Calculated properties

- InGa2Al2Sb5 (space group Cm): r2SCAN (remark: doubtful) electron effective mass 0.06 m_e
- RbIrSe2 (space group R-3m): PET-OMAD-S (machine-learned potential) wavenumber of the lowest-lying optical phonon at the Brillouin zone centre (negative if imaginary) 73.65 cm^-1, lattice thermal conductivity at room temperature, averaged over x, y and z 3.110 W/m·K, κ_L perpendicular to c at room temperature 4.131 W/m·K, c-axis κ_lat at room temperature 1.070 W/m·K, average lattice thermal conductivity of the isotopically pure crystal at room temperature 3.181 W/m·K
- CuAgGe2N2O2 (space group Pm): HSE06 formation energy per atom -0.54 eV atom⁻¹
- Hf3Se3S2Te (space group P1): r2SCAN+D3(BJ) hole conductivity effective mass (directional harmonic mean) 0.319 m_e, maximum phonon frequency at Γ (simulation cell) 305.6 cm^-1, alloy formation enthalpy from the R3 parent compounds Hf3Se5Te and Hf3S5Te 0.140 meV/atom
- InAl3NSb3 (space group R3m): r2SCAN (remark: without LO-TO splitting) highest optical phonon frequency at Γ 694 cm^-1
- In2HfN2 (space group R-3m): BEEF-vdW formation energy per atom -0.58 eV atom⁻¹
- GaSiO3 (space group P-31m), strained +2.25% in shear between [0001] and [11-20]: r2SCAN+D4 static dielectric constant 7.7
- W2Ti2Si3Ge (space group Pm): r2SCAN average volume per atom 15.1 Å3/atom
- InVO2 (space group R-3m): HSE06 average volume per atom 12.9 Å3/atom
- fergusonite LuNbO4 (space group C2/c), +2.4% strain applied along the [100] axis: PBEsol strain energy per atom 2.336 meV/atom, applied uniaxial stress (σ > 0 for tension) 2.301 GPa
- W2IrNi (space group Pmmm): r2SCAN density of states within about 0.2 eV of the Fermi energy 0.647 states/eV per atom, mean Fermi velocity ⟨v_F⟩ 3.890 10⁵ m/s, direction-averaged ω_p 5.541 eV, directionally averaged resistivity–mean free path product 9.579 10⁻¹⁶ Ω m²
- GaAlB2P4 (space group Pm), -2.4% biaxial strain in the (100) plane: BLYP wavenumber of the lowest-lying optical phonon at the Brillouin zone centre (negative if imaginary) 98.45 cm^-1
- LaTi2NiPd (space group I4mm): PBEsol wavenumber of the lowest-lying optical phonon at the Brillouin zone centre (negative if imaginary) 109.5 cm^-1
- KBeAs (space group P-6m2), on the lattice of KBeP: PET-MAD-S 1.6+D3(BJ) (machine-learned potential) wavenumber of the lowest-lying optical phonon at the Brillouin zone centre (negative if imaginary) 119.9 cm^-1
- Zr3Ni (space group P4/mmm): OFR2 density of states within about 0.2 eV of the Fermi energy 0.808 states/eV per atom, mean Fermi velocity ⟨v_F⟩ 3.316 10⁵ m/s
- CsTlCu2Br3Cl (space group P1), +1.2% (001) biaxial strain: r2SCAN unit cell dimension a 6.831 Å, unit-cell parameter b 7.134 Å, unit-cell parameter c 7.132 Å, D_calc 4.459 g/cm3, mean nearest-neighbor separation 2.478 Å, shortest bond length from Cl to its first coordination sphere 2.125 Å
- SnSi4GeC4 (space group Cm): LDA density of states within about 0.4 eV of the Fermi energy 0.088 states/eV per atom
- CaAg5 (space group F-43m): MACE-MPA-0 (machine-learned potential) wavenumber of the lowest-lying optical phonon at the Brillouin zone centre (negative if imaginary) 37.88 cm^-1
- Br3F (space group Cmc2_1): sX-LDA calculated lowest direct bandgap 2.772 eV, hole conductivity effective mass (directional harmonic mean) 1.964 m_e
- AlPSiS (space group P3m1): rVV10 electron effective mass 0.50 m_e
- CsCl-type CaTe, at 1.5 GPa: HISS calculated band gap 0.57 eV [experimental value: CaTe (Fm-3m) at ambient pressure: optical gap = 4.1 eV]
- ZrAgInAl (space group Pmmm): PBEsol bulk modulus B 109 GPa
- BeZnSi2Sb4 (space group I-4): r2SCAN (remark: without LO-TO splitting) highest optical phonon frequency at Γ 469 cm^-1
- WC-type MoP: vdW-DF-cx wavenumber of the lowest-lying optical phonon at the Brillouin zone centre (negative if imaginary) 409.9 cm^-1
- ScPt2Ga (space group P63/mmc): LDA density of states within about 0.2 eV of the Fermi energy 0.565 states/eV per atom
- IrCoCu2Al4 (space group Cmm2): PBEsol average volume per atom 12.7 Å3/atom
- Pb3CdSe4 (space group C2/m), -2.25% equibiaxial strain in (010), other strain components zero: PBEsol strain energy per atom 11.57 meV/atom, average in-plane stress (σ_xx + σ_yy)/2 (tensile > 0) -3.252 GPa
- MgHfO3 (space group R-3): PBEsol G_VRH 77.33 GPa, polycrystalline Young's modulus (Hill) 198.9 GPa, elastic modulus C11 295.7 GPa, elastic modulus C12 135.5 GPa, elastic modulus C13 82.00 GPa, elastic modulus C33 230.3 GPa
- HfMnPdRh (space group F-43m): r2SCAN D_calc 11.38 g/cm3, mean nearest-neighbor separation 2.758 Å, unit cell dimension a 6.369 Å, mean bond length between the Pd site and its 8 nearest neighbours 2.758 Å
- Cd3Sn (space group Pm-3m): PET-OMat-S (machine-learned potential) formation energy per atom 0.04 eV atom⁻¹
- PtSe2Cl6 (space group P-1): rVV10 G_VRH 7.09 GPa, polycrystalline Young's modulus (Hill) 18.52 GPa, isotropic Poisson ratio (VRH) 0.305
- CaHgO2 (space group R-3m), +4.5% strain applied along the [11-20] axis: PBEsol average volume per atom 17.4 Å3/atom